Computed values

GaAl5N6 (space group P31m), O substituting for N (site 2 of 3), 1 in 18
functional: GGA-PBEsol
theoretical largest energy gap near the Fermi level: 2.914 eV
theoretical HOMO-LUMO gap: 0.000 eV

stishovite (silicon(IV) oxide), neutral point defect H_i, 24-atom host supercell
functional: GGA-PBE
theoretical largest energy gap near the Fermi level: 5.437 eV
theoretical HOMO-LUMO gap: 0.000 eV
experiment: undoped SiO2 (P42/mnm): optical gap = 8.75 eV (single crystal, 290 K, optical absorption threshold)

AlTaO4 (space group Cmmm)
functional: HSE06@PBE
theoretical largest energy gap near the Fermi level: 3.767 eV
theoretical HOMO-LUMO gap: 3.767 eV

ZrCl4 (space group P-1)
functional: HSE06@PBE
theoretical largest energy gap near the Fermi level: 5.179 eV
theoretical HOMO-LUMO gap: 5.179 eV

sulvanite copper niobium sulfide
functional: HSE06+D3(BJ)
theoretical largest energy gap near the Fermi level: 2.675 eV
theoretical HOMO-LUMO gap: 2.675 eV

WMoO6 (space group Pm), neutral Mo-on-W antisite, 32-atom cell
functional: HSE06@PBE
theoretical largest energy gap near the Fermi level: 2.958 eV
theoretical HOMO-LUMO gap: 2.958 eV

Ga5AlAs6 (space group Pm), neutral Ga vacancy (site 1 of 5), 24-atom cell
functional: MS2
theoretical largest energy gap near the Fermi level: 0.859 eV
theoretical HOMO-LUMO gap: 0.000 eV

strontium acetylide-I, neutral point defect Vac_C, 48-atom host supercell
functional: PBE+D3
remark: doubtful: the moment doesn't fit the electron count, so bands are partly filled on this k-mesh
theoretical largest energy gap near the Fermi level: 1.497 eV
theoretical HOMO-LUMO gap: 0.000 eV

ordered AlTa0.25Nb0.75O4 (space group #71), point defect Ge_Al (site 1 of 2), 1 of 4 replaced
functional: HSEsol
theoretical largest energy gap near the Fermi level: 1.507 eV
theoretical HOMO-LUMO gap: 1.014 eV
total spin moment per cell: 0.988 Bohr magnetons
maximum site-projected spin moment: 0.410 Bohr magnetons

TeSe5 (space group #1)
functional: SCAN
remark: doubtful: it relaxed to a cell whose proportions differ from the given one's by over 8%
theoretical largest energy gap near the Fermi level: 1.001 eV
theoretical HOMO-LUMO gap: 1.001 eV

magnesium tin nitride (space group #160), neutral point defect Mg_Sn, 28-atom host supercell
functional: HSEsol
remark: doubtful
theoretical largest energy gap near the Fermi level: 0.569 eV
experiment: undoped MgSnN2 (alloy, Fm-3m): band gap = 2.3 eV

AlBN₂ (space group Cm, no. 8), substitutional zinc impurity at the boron site (site 3 of 3), 16.7% Zn
functional: PBE+D3(BJ)
theoretical largest energy gap near the Fermi level: 3.023 eV
theoretical HOMO-LUMO gap: 0.000 eV

GeSi2 (space group #164), point defect P_Ge, +1% (0001) biaxial strain ({111} of the parent cubic lattice), 1 out of 8 replaced
functional: DFT-LDA
theoretical largest energy gap near the Fermi level: 0.205 eV
theoretical HOMO-LUMO gap: 0.000 eV

ordered Ge0.5Si2.5N4 (space group #6), neutral point defect Ge_i, 28-atom host supercell
functional: GGA-PBE
theoretical largest energy gap near the Fermi level: 2.683 eV
theoretical HOMO-LUMO gap: 0.307 eV

InAlBN3 (space group #8), point defect Si_N (site 1 of 6), doped with 5.56% silicon
functional: revPBE
theoretical largest energy gap near the Fermi level: 0.616 eV
theoretical HOMO-LUMO gap: 0.000 eV

Pb2CdS2Se (space group #164), neutral point defect Vac_Se, 24-atom host supercell
functional: HSE06@PBE
theoretical largest energy gap near the Fermi level: 0.644 eV
theoretical HOMO-LUMO gap: 0.644 eV

2H delafossite silver cobaltite, point defect Ge_Co, 1 of 8 replaced
functional: r²SCANh
theoretical largest energy gap near the Fermi level: 1.687 eV
theoretical HOMO-LUMO gap: 0.000 eV

rock salt silver monochloride, point defect Au_Ag, 1 of 16 replaced
functional: TPSS
theoretical largest energy gap near the Fermi level: 0.559 eV
theoretical HOMO-LUMO gap: 0.559 eV
experiment: undoped AgCl (Fm-3m): band gap = 3.25 eV

niningerite (magnesium monosulfide), neutral point defect Vac_S, 32-atom host supercell
functional: SCAN
theoretical largest energy gap near the Fermi level: 1.759 eV
theoretical HOMO-LUMO gap: 1.759 eV

gamma-trigermanium tetranitride, point defect In_Ge (4-fold site), doped with 16.7% indium
functional: DFT-LDA
theoretical largest energy gap near the Fermi level: 1.314 eV
theoretical HOMO-LUMO gap: 0.000 eV

ordered Ba0.75Sr0.25MoO4 (space group #1), point defect F_O (site 16 of 16), 1 of 32 replaced
functional: HSE06@PBE
theoretical largest energy gap near the Fermi level: 3.396 eV
theoretical HOMO-LUMO gap: 2.081 eV
total spin moment per cell: 1 Bohr magnetons
maximum site-projected spin moment: 0.695 Bohr magnetons

GeSi2N4 (space group Cc)
functional: GGA-PBE
theoretical largest energy gap near the Fermi level: 3.185 eV
theoretical HOMO-LUMO gap: 3.185 eV

zinc metasilicate (space group #72), point defect In_Si, doped with 12.5% indium
functional: HSE
theoretical largest energy gap near the Fermi level: 4.033 eV
theoretical HOMO-LUMO gap: 0.741 eV
total spin moment per cell: 1 Bohr magnetons
maximum site-projected spin moment: 0.390 Bohr magnetons

ordered GaP0.2As0.8 (space group #8), neutral point defect Ga_As (site 1 of 2), 30-atom host supercell
functional: PBEsol+D3
theoretical largest energy gap near the Fermi level: 0.352 eV
theoretical HOMO-LUMO gap: 0.000 eV
experiment: GaP0.2As0.8 (alloy, F-43m): band gap = 1.67 eV (polycrystal, 1e+17 carriers per cm³, 300 K, direct, electroreflectance)